First-principles data

According to PBE+D3(BJ), rhombohedral LiInPCl [R3m] (remark: doubtful) has a reciprocal of the direction-averaged inverse hole effective mass of 0.319 m₀.

According to DFT-LDA, cubic zirconia [Fm-3m] has a calculated minimum vertical band gap of 3.774 eV. In the lab, ZrO2 (monoclinic, P21/c) shows a smallest direct gap of 5.3 eV (electron energy loss spectroscopy).

According to SevenNet-0 (machine-learned potential), monoclinic GeHf$_{2}$N$_{4}$ [Pm] has a mean atomic volume of 14.9 Å^3/atom.

According to DFT (PBEsol), tetragonal lead titanate [P4mm] (+3.6% (100) biaxial strain) has a ρ of 7.643 g/cm³, an average nearest-neighbour interatomic distance of 1.991 Å, a d$_{min}$(Ti–first shell) of 1.752 Å, a longest Ti bond length in the first coordination shell of 2.041 Å and an ε$_{zz}$ (z normal to the (100) plane) of -2.428 %. Measurements on unstrained PbTiO3 (P4mm) find a density of 7.72 g/cm³ (ceramic).

According to DFT (PBE), orthorhombic Dy$_{2}$VSe$_{5}$ [Pbam] has a formation energy per atom of -1.61 eV/atom.

At the DFT (r2SCAN) level, Al2AsSb [P-4m2] shows a formation energy per atom of -0.41 eV/atom.

At the DFT (PBE) level, orthorhombic Pb$_{3}$Sn$_{3}$STe$_{5}$ [Pmmm] (ε_[001] = -0.75%, uniaxial) shows a mean atomic volume of 32.8 Å^3/atom.

At the DFT-LDA level, tetragonal GeSiO$_{4}$ [P-42$_{1}$m] (in the SnSiO$_{4}$ lattice) shows a calculated E$_{g}$ of 1.35 eV.

At the vdW-DF level, hexagonal AgMnO$_{2}$ [P6$_{3}$/mmc] (in the AgNiO$_{2}$ lattice) shows a DOS at E$_{F}$ of 0.634 states/eV per atom, a spin polarization around the Fermi energy of -73.52 % and a largest atomic spin magnetic moment of 2.073 Bohr magnetons.

According to RPBE, a sheet of In2Ga2SSe3 (+0.75% biaxial strain in its plane) (remark: doubtful) has a reciprocal of the direction-averaged inverse hole effective mass of 4.748 m₀.

According to DFT-LDA, orthorhombic Ca$_{2}$RuO$_{4}$ (dicalcium ruthenate) [Cmce] (ε_[010] = +1.5%, uniaxial) has a magnetic moment per atom of 0.14 μ_B/atom.

According to PBE+U, monoclinic LiTmV$_{2}$O$_{6}$ [C2/c] (remark: 4f levels left out) has a calculated gap between occupied and unoccupied bands at the sampled k-points (may overestimate the band gap, reported as 0 below 0.1 eV) of 1.97 eV.

According to GFN1-xTB (tight binding), trigonal AlB$_{3}$N$_{2}$P$_{2}$ [P3m1] has a mean atomic volume of 12.0 Å^3/atom.

According to DFT (PBE), hexagonal Er$_{2}$Co$_{7}$B$_{3}$ [P6/mmm] has a formation energy per atom of -0.42 eV/atom.

According to DFT (PBEsol), orthorhombic CaF$_{2}$ (calcium fluoride) [Pnnm] has a modulus of rigidity (Hill average) of 23.81 GPa, a Hill-averaged Young's modulus of 63.97 GPa, a Poisson's ratio (Hill) of 0.343, a speed of sound (longitudinal, polycrystalline) of 6.018 km/s and a shear sound speed (polycrystalline) of 2.939 km/s. As measured, CaF2 (Fm-3m) has a Young's modulus of 96 GPa. As measured, CaF2 (cubic, Fm-3m) has a Poisson's ratio of 0.29 (polycrystal, 293 K). As measured, CaF2 (fluorite, Fm-3m) has a shear modulus of 42.72 GPa (295.5 K, Hill average of single-crystal constants, pulse ultrasonic), a longitudinal speed of sound of 6.68 km/s (isotropic polycrystalline average) and a transverse speed of sound of 3.665 km/s (295.5 K, Hill average of single-crystal constants, pulse ultrasonic).

At the DFT (PBE) level, a two-dimensional (2D) nanosheet of GaS (gallium(II) sulfide) (uniaxial ΔL/L$_{0}$ = +1.6% along the in-plane direction orthogonal to a shortest lattice vector) shows a lowest optical phonon frequency at Γ (imaginary shown as negative) of 68.58 cm^-1.